Simulation summary

Compound	Symmetry	Case	Functional	Result	measured
chalcopyrite CdSnP2	I-42d	+2.25% shear strain between [001] and [100]	hybrid DFT (HSE06)	theoretical Eg (direct) 1.119 eV; energy difference ΔE with respect to the unstrained lattice 1.783 meV atom⁻¹; shear stress component 0.996 GPa	unstrained CdSnP2 (I-42d): band gap 1.14 eV
Sc2InGaO6	P-3m1	-	DFT-LDA	theoretical Eg (direct) 2.071 eV	-
wurtzite-kesterite silver zinc tin sulfide	-	-	HISS+SOC	theoretical Eg (direct) 2.434 eV	-
CdZnSSe	P63mc	-	M05-2X	theoretical Eg (direct) 4.539 eV	Cd0.5Zn0.5S0.5Se0.5 (wurtzite, P63mc): band gap 2.45 eV (film, 300 K, optical transmission)
NaC2S2	C2/m	-	hybrid DFT (HSE06)	theoretical Eg (direct) 1.976 eV	-
Al2B4N5As	R3	-	hybrid DFT (HSE06)	theoretical Eg (direct) 4.560 eV	-
ScCa2BiO6	R3	-	mBEEF	theoretical Eg (direct) 2.678 eV	-
MgCdO2	I-42d	-	hybrid DFT (HSE06)	theoretical Eg (direct) 2.663 eV; directionally averaged hole effective mass (harmonic mean) 1.250 m_0	-